formula	space group	case	functional	remark	result	measured
WMoO6	Pm	-	r2SCAN meta-GGA	doubtful: it includes the strain energy of another functional's geometry	E<sub>form</sub> -2.13 eV per atom	-
zinc-blende BP(1 1 0) surface	F-43m	8.0 Å film	WC	-	theoretical lowest direct bandgap 1.129 eV	BP (F-43m): smallest direct gap 4.25 eV (film, photo- and electroreflectance)
Ge15Si	P3m1	neutral Ge vacancy (site 6 of 15), 48-atom cell, Si-rich	PET-OMat-S (machine-learned potential)	-	formation energy 2.65 eV	-
ordered Cs<sub>0.5</sub>K<sub>1.5</sub>S<sub>3</sub>	Cm	-	DFT (PBEsol)	-	m<sub>h</sub>* (harmonic average over directions) 2.664 m₀	-